Simulation summary

According to r2SCAN, tetragonal Rb2KPdCl6 [I4/m] has a cell volume per atom of 30 A^3/atom.
At the HISS+SOC level, tetragonal TiTa2W [P4/mmm] shows a cell volume per atom of 17 A^3/atom.
At the r2SCAN level, triclinic Ga2Al2Te3SSe2 [P1] shows a cell volume per atom of 29 A^3/atom.
According to r²SCAN+SOC, trigonal LuAl2Si2 [P-3m1] ((0001) biaxial strain, ε = +1.6%) has a cell volume per atom of 20 A^3/atom.
At the LDA level, rhombohedral Pt2Cu3 [R-3m] ((0001) biaxial strain, ε = +2.4%) shows a cell volume per atom of 13 A^3/atom.
At the rVV10 level, rhombohedral CaMgAsCl [R-3m] (at p = 3 GPa) shows a cell volume per atom of 23 A^3/atom.
At the r²SCAN+D3(BJ) level, trigonal PtSeTe [P-3m1] shows a cell volume per atom of 22 A^3/atom.
According to BLYP, rhombohedral MoB3 [R-3m] has a cell volume per atom of 10 A^3/atom.
According to HSE06, rhombohedral Sn2Si3C4Ge [R3m] has a cell volume per atom of 14 A^3/atom.
Experimentally, CoGa (Pm-3m) has a volume of 11.92 Å³/atom (diffraction). According to optB86b-vdW, B2 CoGa has a cell volume per atom of 12 A^3/atom.
At the PBEsol level, CdHgC4N4S4 [I-4] shows a cell volume per atom of 21 A^3/atom.
As measured, SrAuSn (Pnma) has a volume of 25.91 Å³/atom (diffraction). According to LDA, tetragonal SrAuSn [P4/nmm] has a cell volume per atom of 27 A^3/atom.
According to optPBE-vdW, tetragonal VAs [I41md] has a cell volume per atom of 15 A^3/atom.
According to r²SCAN-L, tetragonal MnCuN [P4/nmm] (at p = 12 GPa) has a cell volume per atom of 9 A^3/atom.
According to HSE12, Co2Al2Si [C2/m] has a cell volume per atom of 12 A^3/atom.
According to HSE06, rhombohedral Cu2Ge2STe3 [R3m] has a cell volume per atom of 21 A^3/atom.
At the rVV10 level, tetragonal InAlP2 [I-42d] ((001) biaxial strain, ε = -3%) shows a cell volume per atom of 23 A^3/atom.
According to SevenNet-0 (machine-learned potential), orthorhombic CsKS2 [Imm2] has a cell volume per atom of 40 A^3/atom.
According to EAM (force field), cubic TiFe4Pd [F-43m] has a cell volume per atom of 13 A^3/atom.
At the PET-OMAD-S (machine-learned potential) level, tetragonal TaCo2Al [P4/mmm] shows a cell volume per atom of 12 A^3/atom.
At the r2SCAN level, rhombohedral Ag4SrAs2 [R-3m] shows a cell volume per atom of 21 A^3/atom.
At the r2SCAN level, In2PBi [P3m1] shows a cell volume per atom of 32 A^3/atom.
According to PBEsol, Cu2HgSnSeTe3 [Cm] has a cell volume per atom of 28 A^3/atom.
According to r²SCAN+SOC, tetragonal AgZn2Al [I-4m2] has a cell volume per atom of 15 A^3/atom.
At the r2SCAN level, orthorhombic LaLuCo2Si2 [Imma] shows a cell volume per atom of 19 A^3/atom.
At the r2SCAN level, orthorhombic SnPtS4 [Imma] shows a cell volume per atom of 22 A^3/atom.
Experimentally, unstrained HgO (Imm2) has a volume of 16.13 Å³/atom (diffraction). At the LDA level, cinnabar-type HgO (+2.4% axial strain in the [0001] direction) shows a cell volume per atom of 15 A^3/atom.
According to PBEsol, orthorhombic Ta2Fe2Ir3Rh [Fmmm] has a cell volume per atom of 14 A^3/atom.
According to r2SCAN, trigonal Cu2InSb2 [P-3m1] has a cell volume per atom of 22 A^3/atom.
According to r2SCAN, CaZn [Pm-3m] has a cell volume per atom of 24 A^3/atom.
At the LDA level, tetragonal MgRuGa [I4mm] shows a cell volume per atom of 15 A^3/atom.
At the r2SCAN level, hexagonal TiWInC [P-6m2] shows a cell volume per atom of 15 A^3/atom.